DFT results

Cd$_3$Hg$_2$STe$_4$ (space group Cm) by Stillinger-Weber (force field) => average volume per atom 31.8 Å^3/atom
ordered Ga$_{0.5}$Sc$_{0.5}$N (space group R3m) by PBEsol => average volume per atom 12.8 Å^3/atom
vanadium dioxide(R) by PBEsol (remark: doubtful) => average volume per atom 9.5 Å^3/atom; vs lab value: volume = 9.77 Å³/atom (diffraction)
CdScInSe$_4$ (space group P222) by LDA => average volume per atom 27.2 Å^3/atom
RuCoPt3Al5 (space group Amm2) by PET-OMat-S (machine-learned potential) => average volume per atom 13.8 Å^3/atom
MgNiO2 (space group P4/mmm) by LDA (remark: doubtful) => average volume per atom 8.7 Å^3/atom
β-Ge3N4 (space group P63/m) by PET-OMat-S (machine-learned potential) => average volume per atom 12.7 Å^3/atom
Ga$_3$AsSb$_2$ (space group P3m1) by PBEsol => average volume per atom 26.7 Å^3/atom
CrB-type vanadium monoboride by MACE-MPA-0 (machine-learned potential) => average volume per atom 9.2 Å^3/atom; vs lab value: volume = 9.43 Å³/atom (diffraction)
GaAl3N4 (space group P3m1) by PET-MAD-S 1.6 (machine-learned potential) => average volume per atom 10.7 Å^3/atom
ordered Ga$_{0.25}$Al$_{0.75}$P (space group Cc) by r²SCAN => average volume per atom 20.4 Å^3/atom
HfTiV2Si8 (space group Cm) by PET-OMat-S (machine-learned potential) => average volume per atom 14.3 Å^3/atom